DFT results

r2SCAN meta-GGA predicts that the calcium tin oxide CaSn2O4 (Imma) (remark: the crystal is unstable) has a decomposition energy per O2 released of 3.94 eV per molecule. r2SCAN meta-GGA gives the (110) facet of ruthenium rhenium oxide RuRe2O6 (P42/mnm) a vacuum work function of 5.54 eV. r2SCAN meta-GGA gives the (110) facet of molybdenum manganese carbide MoMnC (Pmn21) a vacuum work function of 4.05 eV. HSE06 hybrid DFT gives Tl2UO6 (P321) a theoretical bandgap energy of 2.57 eV. r2SCAN+U gives lanthanum chromite (R-3c) a net spin moment of 0.00 μ_B/atom. r2SCAN meta-GGA predicts that the indium silicide In7Si2 (Cmce) has a theoretical bandgap energy of 0.00 eV. r2SCAN meta-GGA gives the magnesium niobium nitride MgNb2N4 (Fd-3m) a net spin moment of 0.00 μ_B/atom. r2SCAN meta-GGA gives the (110) facet of iron beryllium gallium silicide Fe5Be5GaSi4 (I4) (no spin) a specific surface energy of 2.44 J m⁻². r2SCAN meta-GGA predicts that Ti3CoN (Pm-3m) has a net spin moment of 0.00 μ_B/atom. r2SCAN meta-GGA gives the (10-1) surface of NaSrNbVO6 (P21) a VBM depth below vacuum of 3.26 eV. r2SCAN meta-GGA predicts that L21 AsCo2Mn has a formation energy of -0.19 eV per atom. r2SCAN meta-GGA gives bismuth oxide (P62) an atomic volume of 22.2 Å³/atom. Experiment gives Bi2O3 (P-421c) a volume of 16.91 Å³/atom (diffraction). r2SCAN meta-GGA predicts that the silver bismuth iron oxide Ag3BiFe4O12 (Im-3) has a net spin moment of 0.00 μ_B/atom. r2SCAN+rVV10 gives the (110) surface of Cr2Se2IBr (Imm2) a specific surface energy of 0.37 J m⁻². r2SCAN+rVV10 predicts that AgCu2O4Sb (Immm) has a net spin moment of 0.00 μ_B/atom. r2SCAN meta-GGA predicts that ScRu3Ge (P2/m) has an atomic volume of 15.2 Å³/atom.